We ran PBE on antifluorite Na2Se (Fm-3m) and found that its cell volume per atom is 27.3 Å³/atom. When it is measured, the volume is 26.31 Å³/atom (diffraction). We ran PET-OMat-S (machine-learned potential) on the (110) surface of HfNiSi (F-43m) (film thickness 10.1 Å) and found that its E_surf is 2.22 J m⁻². When the (010) surface of RuMnO4 (Cmmm) (film thickness 6.4 Å) is calculated with optB86b-vdW (remark: doubtful), the density of states within about 0.2 eV of the Fermi energy is 0.519 states/eV per atom, the spin polarization P close to the Fermi level is 29.72 % and the maximum atom-resolved spin moment is 2.963 μB. When the (11-20) surface of beta-MoB2 (R-3m) (9.1 Å film) is calculated with r2SCAN, the vacuum work function is 4.88 eV. We ran PBE on a 2D sheet of BaCa3Bi4S8F4 and found that its nearest-neighbor distance averaged over all atoms is 2.529 angstrom, its thickness excluding van der Waals radii is 11.32 angstrom, its unit-cell edge length a is 5.660 angstrom, its mean Ca–neighbor distance (4 nearest neighbors) is 2.376 angstrom and its mean Ba–neighbor distance (4 nearest neighbors) is 2.655 angstrom. We ran PBEsol on a 2D sheet of Ti2N2ClBr (remark: doubtful) and found that its valence band maximum below the vacuum level is 6.21 eV. We ran PBE on the (010) surface of YScIn2N4 (Cm) (film thickness 5.0 Å) (remark: doubtful: it includes the strain energy of another functional's geometry) and found that its E_surf is 1.98 J m⁻². When the (110) surface of TiSnS4 (Imma) (film thickness 10.0 Å) is calculated with MACE-MPA-0 (machine-learned potential), the E_surf is 0.32 J m⁻².